First-principles data

When orthorhombic BaI2 [Pnma, orthorhombic] is calculated with MS2, the cell length a is 8.931 Å, the unit cell dimension b is 5.348 Å and the cell length c is 10.740 Å. In experiments on BaI2 (Pnma), a = 8.922, b = 5.304, c = 10.695 Å (diffraction, on the paper's own axes).

When tetragonal CsO2 is calculated with vdW-DF-cx, the formation energy is -0.98 eV per atom. In experiments on it, the formation enthalpy is -286.2 kJ/mol (single crystal, 298 K).

When LaCoGe3 [I4mm, tetragonal] is calculated with vdW-DF-cx, the local spin moment on Co is 0.00 Bohr magnetons.

We ran OFR2 on TiFe [Pm-3m] and found that its sound velocity, longitudinal is 7.26 km s⁻¹, its transverse elastic wave velocity is 4.07 km s⁻¹ and its Debye temperature TD is 576 K. Experimentally, it has a Debye temperature of 529 K (CsCl type, Mossbauer lattice temperature from 78-295 K slope, bare Fe atom mass assumed, 57Fe Mossbauer recoil-free fraction).

We ran BLYP on β-LiAl and found that its cell length a is 6.419 Å. As measured, it has a = 6.36 Å (B32 (NaTl type)).

We ran HSE06 on AsI3 [R-3, rhombohedral] and found that its calculated minimum vertical gap between the valence and conduction bands is 3.20 eV.

When rock-salt BaS is calculated with r²SCAN, the volume is 33.5 Å³ per atom. As measured, it has a volume of 32.58 Å³/atom (diffraction).

We ran B3LYP on Mn7SiO12 [I41/acd] and found that its net magnetization is 1.45 μB per atom.

We ran HLE17 on Cd4As2Br3 [Pa-3, cubic] (after r2SCAN+rVV10 structural relaxation) and found that its calculated bandgap energy is 1.53 eV.

When half-Heusler TiNiSn [F-43m, cubic] is calculated with PBE0, the bulk modulus B0 is 143 GPa. When TiNiSn (F-43m) is measured, the bulk modulus is 124.9 GPa.

When ThOTe [P4/nmm, tetragonal] is calculated with optB88-vdW, the volume is 22.0 Å³ per atom. Experiment gives it a volume of 21.47 Å³/atom (diffraction).

When Ga2Sn2S5 [Pna21] is calculated with AM05, the cell length a is 12.481 Å, the unit cell dimension b is 6.285 Å and the cell length c is 10.862 Å. As measured, it has a = 12.41, b = 6.22, c = 10.88 Å (diffraction, on the paper's own axes).